Computed values

AgZn₂Al in No. 166 by r2SCAN => volume per atom 15 Å³ per atom
LiClO₂ in No. 138 by r²SCAN+rVV10 => volume per atom 14 Å³ per atom; vs expt.: volume = 14.35 Å³/atom (293 K, diffraction)